Calculated properties

crystal	space group	theory	remark	result	experimental value
ZrSn2S3Se3	Cm	MACE-MPA-0+D3(BJ) (machine-learned potential)	-	Hill shear modulus 18.20 GPa; Young's modulus E in the Hill approximation 45.38 GPa; ν_H 0.246	-
ordered In0.5Ga0.25Al0.25As0.5P0.5	Pmm2, No. 25	r2SCAN+D4	-	Hill shear modulus 39.01 GPa; Young's modulus E in the Hill approximation 99.38 GPa; ν_H 0.274; hardness (Vickers, empirical estimate) 5.891 GPa; longitudinal sound velocity v_l (polycrystalline) 5.176 km s⁻¹; transverse acoustic velocity v_T in polycrystalline form 2.889 km s⁻¹	-
Ta3CP2	R32, No. 155	GGA-PBEsol	-	Hill shear modulus 108.2 GPa; Young's modulus E in the Hill approximation 281.3 GPa; maximum zone-centre phonon frequency ω_max of the modelled cell 420.9 cm-1; enthalpy of mixing ΔH_mix from the P-6m2 end members TaP and TaC 185.1 meV per atom	-
ordered MgHf0.5Zr0.5O3	R3, No. 146	MACE-MPA-0 (machine-learned potential)	-	Hill shear modulus 71.49 GPa; Young's modulus E in the Hill approximation 183.4 GPa; maximum zone-centre phonon frequency ω_max of the modelled cell 633.0 cm-1; enthalpy of mixing ΔH_mix from the R-3 end members MgHfO3 and MgZrO3 0.811 meV per atom; ν_H 0.283; longitudinal sound velocity v_l (polycrystalline) 6.399 km s⁻¹	-
YScTa2O8	P2, No. 3	MACE-MPA-0 (machine-learned potential)	-	Hill shear modulus 53.10 GPa; Young's modulus E in the Hill approximation 141.9 GPa; ν_H 0.337; longitudinal sound velocity v_l (polycrystalline) 5.608 km s⁻¹; transverse acoustic velocity v_T in polycrystalline form 2.784 km s⁻¹; Debye temperature derived from elastic moduli 399.8 K	-
InAlSe3	Cc	MACE-MPA-0 (machine-learned potential)	-	Hill shear modulus 15.40 GPa; Young's modulus E in the Hill approximation 38.33 GPa; maximum zone-centre phonon frequency ω_max of the modelled cell 374.1 cm-1; ν_H 0.244; longitudinal sound velocity v_l (polycrystalline) 3.213 km s⁻¹; transverse acoustic velocity v_T in polycrystalline form 1.869 km s⁻¹	-
Ta2NbN5	Cmc21, No. 36	MACE-MPA-0 (machine-learned potential)	-	Hill shear modulus 77.62 GPa; Young's modulus E in the Hill approximation 207.5 GPa; maximum zone-centre phonon frequency ω_max of the modelled cell 739.2 cm-1; enthalpy of mixing ΔH_mix from the Cmcm end members Ta3N5 and Nb3N5 9.413 meV per atom; ν_H 0.337; longitudinal sound velocity v_l (polycrystalline) 6.130 km s⁻¹	-
GaAl6N7	R3m, No. 160	SevenNet-0 (machine-learned potential)	-	Hill shear modulus 97.37 GPa; Young's modulus E in the Hill approximation 250.9 GPa; elastic constant C11 364.4 GPa; elastic constant C12 131.8 GPa; elastic constant C13 97.84 GPa; elastic constant C33 396.9 GPa	-
Al7AsSb6	R3m	PET-OMAD-S (machine-learned potential)	-	Hill shear modulus 29.47 GPa; Young's modulus E in the Hill approximation 74.48 GPa; elastic constant C11 97.30 GPa; elastic constant C12 32.32 GPa; elastic constant C13 27.70 GPa; elastic constant C33 103.1 GPa	-
ordered PdSi0.25Ge0.75	Pm, No. 6	PET-OMAD-S (machine-learned potential)	-	Hill shear modulus 49.57 GPa; Young's modulus E in the Hill approximation 133.1 GPa; maximum zone-centre phonon frequency ω_max of the modelled cell 335.5 cm-1; enthalpy of mixing ΔH_mix from the Pnma end members PdGe and PdSi 3.651 meV per atom; ν_H 0.343; longitudinal sound velocity v_l (polycrystalline) 4.796 km s⁻¹	-
AgInTe2	P-4m2, No. 115	GGA-PBE	-	Hill shear modulus 12.82 GPa; Young's modulus E in the Hill approximation 34.54 GPa; elastic constant C11 57.28 GPa; elastic constant C12 23.30 GPa; elastic constant C13 32.25 GPa; elastic constant C33 49.20 GPa	-
Al7Ga2P3As6	Cm, No. 8	PET-MAD-S 1.6 (machine-learned potential)	-	Hill shear modulus 41.97 GPa; Young's modulus E in the Hill approximation 105.1 GPa; maximum zone-centre phonon frequency ω_max of the modelled cell 422.6 cm-1; enthalpy of mixing ΔH_mix from the P3m1 end members Ga3PAs2 and Al3PAs2 2.841 meV per atom; ν_H 0.252; hardness (Vickers, empirical estimate) 6.337 GPa	-
L10 PdPt	P4/mmm	MACE-MPA-0 (machine-learned potential)	-	Hill shear modulus 59.30 GPa; Young's modulus E in the Hill approximation 162.2 GPa; ΔE_mix vs. Fm-3m Pt and Fm-3m Pd -32.47 meV per atom; ν_H 0.367; longitudinal sound velocity v_l (polycrystalline) 4.175 km s⁻¹; transverse acoustic velocity v_T in polycrystalline form 1.912 km s⁻¹	-
GeCSi3	Cm, No. 8	SevenNet-0 (machine-learned potential)	-	Hill shear modulus 36.86 GPa; Young's modulus E in the Hill approximation 96.97 GPa; maximum zone-centre phonon frequency ω_max of the modelled cell 664.5 cm-1	-
ordered In0.6Ga0.4As0.6Sb0.4	R3m, No. 160	PET-OMat-S+D3(BJ) (machine-learned potential)	-	Hill shear modulus 24.14 GPa; Young's modulus E in the Hill approximation 62.48 GPa; elastic constant C11 84.84 GPa; elastic constant C12 33.13 GPa; elastic constant C13 29.97 GPa; elastic constant C33 99.77 GPa	-
Zr4CN3	Pm-3m, No. 221	GGA-PBE	-	Hill shear modulus 156.5 GPa; Young's modulus E in the Hill approximation 387.0 GPa; enthalpy of mixing ΔH_mix from the Fm-3m end members ZrN and ZrC -29.02 meV per atom	-
ordered Cd0.5Zn2.5SO2	P3m1, No. 156	SevenNet-0 (machine-learned potential)	-	Hill shear modulus 27.37 GPa; Young's modulus E in the Hill approximation 74.40 GPa; elastic constant C11 126.1 GPa; elastic constant C12 71.59 GPa; elastic constant C13 64.11 GPa; elastic constant C33 140.1 GPa	-
ordered Sn0.2Ge0.1Si0.7	Cm, No. 8	GFN1-xTB (tight binding)	-	Hill shear modulus 36.01 GPa; Young's modulus E in the Hill approximation 94.06 GPa; ν_H 0.306; hardness (Vickers, empirical estimate) 5.437 GPa	-
CoNi4Al5	P4/m, No. 83	EAM (force field)	-	Hill shear modulus 78.73 GPa; Young's modulus E in the Hill approximation 203.9 GPa; elastic constant C11 279.0 GPa; elastic constant C12 89.94 GPa; elastic constant C13 137.8 GPa; elastic constant C33 207.6 GPa	-
SnSiO4	Cmmm	LDA	-	Hill shear modulus 133.8 GPa; Young's modulus E in the Hill approximation 342.2 GPa	-
Sr2F3Cl	R3m, No. 160	PBEsol+D3(BJ)	-	Hill shear modulus 19.70 GPa; Young's modulus E in the Hill approximation 52.19 GPa; elastic constant C11 88.04 GPa; elastic constant C12 35.36 GPa; elastic constant C13 31.31 GPa	-
ordered Sn0.5Ge0.5Si4C	Cm, No. 8	PET-OMat-S (machine-learned potential)	-	Hill shear modulus 51.27 GPa; Young's modulus E in the Hill approximation 129.1 GPa; maximum zone-centre phonon frequency ω_max of the modelled cell 655.7 cm-1; ν_H 0.259; hardness (Vickers, empirical estimate) 7.741 GPa; longitudinal sound velocity v_l (polycrystalline) 6.767 km s⁻¹	-
ordered Cs0.5Rb0.5NaBeF4	P3, No. 143	PET-MAD-S 1.6 (machine-learned potential)	-	Hill shear modulus 9.84 GPa; Young's modulus E in the Hill approximation 26.57 GPa; maximum zone-centre phonon frequency ω_max of the modelled cell 845.2 cm-1; ν_H 0.350; longitudinal sound velocity v_l (polycrystalline) 3.744 km s⁻¹; transverse acoustic velocity v_T in polycrystalline form 1.797 km s⁻¹	-
ordered Ge0.5SiSn0.5C	Cm, No. 8	PET-OMat-S (machine-learned potential)	-	Hill shear modulus 76.47 GPa; Young's modulus E in the Hill approximation 188.7 GPa	-
InP	-	MACE-MPA-0 (machine-learned potential)	-	Hill shear modulus 28.54 GPa; Young's modulus E in the Hill approximation 75.22 GPa; elastic constant C11 92.91 GPa; elastic constant C12 56.73 GPa; elastic constant C44 38.74 GPa; ν_H 0.318	shear modulus 34 GPa, Young's modulus 89 GPa, C11 102 GPa (zincblende), C12 57.6 GPa (cubic ZnS structure), C44 45.6 GPa, Poisson's ratio 0.36
Mg12As6BiP	R-3m	PET-OMAD-S (machine-learned potential)	-	Hill shear modulus 29.69 GPa; Young's modulus E in the Hill approximation 73.94 GPa; elastic constant C11 89.91 GPa; elastic constant C12 28.29 GPa; elastic constant C13 29.68 GPa; elastic constant C33 80.37 GPa	-
ordered MgGe0.5Si0.5N2	Pc, No. 7	MACE-MPA-0 (machine-learned potential)	-	Hill shear modulus 90.91 GPa; Young's modulus E in the Hill approximation 228.3 GPa	-
In2SiGeO7	Cm, No. 8	SevenNet-l3i5+D3(BJ) (machine-learned potential)	-	Hill shear modulus 50.45 GPa; Young's modulus E in the Hill approximation 133.9 GPa; maximum zone-centre phonon frequency ω_max of the modelled cell 1043 cm-1; enthalpy of mixing ΔH_mix from the C2/m end members In2Ge2O7 and In2Si2O7 3.19 meV per atom; ν_H 0.327; longitudinal sound velocity v_l (polycrystalline) 6.107 km s⁻¹	-
In6P3Sb2As	P31m, No. 157	GGA-PBEsol	doubtful: the k-mesh, or the interpolation on it, may be too coarse	Hill shear modulus 22.19 GPa; Young's modulus E in the Hill approximation 58.58 GPa; ν_H 0.320; hardness (Vickers, empirical estimate) 3.350 GPa; longitudinal sound velocity v_l (polycrystalline) 3.978 km s⁻¹; transverse acoustic velocity v_T in polycrystalline form 2.046 km s⁻¹	-
diamond cubic Si	Fd-3m	LDA	-	Hill shear modulus 65.89 GPa; Young's modulus E in the Hill approximation 161.1 GPa; elastic constant C11 164.1 GPa; elastic constant C12 63.11 GPa; elastic constant C44 78.75 GPa; ν_H 0.223	shear modulus 68.1 GPa (Voigt average of single-crystal constants), Young's modulus 161 GPa (polycrystal, polysilicon), C11 165.8 GPa (cubic, 298 K), C12 63.94 GPa (cubic, single crystal, 298 K), C44 79 GPa (298 K), Poisson's ratio 0.28 (298 K)
Na2LiTlTe3	P4/mmm, No. 123	GGA-PBE	-	Hill shear modulus 6.78 GPa; Young's modulus E in the Hill approximation 18.51 GPa; maximum zone-centre phonon frequency ω_max of the modelled cell 188.8 cm-1	-
ordered Mg0.8Cd0.2S	I-4m2, No. 119	PET-OMAD-S+D3(BJ) (machine-learned potential)	-	Hill shear modulus 16.07 GPa; Young's modulus E in the Hill approximation 44.28 GPa; elastic constant C11 87.66 GPa; elastic constant C12 39.86 GPa; elastic constant C13 54.76 GPa; elastic constant C33 70.51 GPa	-